Compound  experiment  Functional  Incompressibility [GPa]
beta-PdH  bulk modulus 147 GPa (X-ray diffraction to 100 GPa)  OFR2  197
alpha-BiFeO3  bulk modulus 100 GPa (powder, synchrotron XRD in a diamond anvil cell at room temperature)  r2SCAN+D3  118
β-GaS  bulk modulus 37 GPa  MS2  17
reedmergnerite (NaSi3BO8)  bulk modulus 69 GPa (reedmergnerite, single crystal, high-pressure X-ray diffraction)  DFT (LDA)  76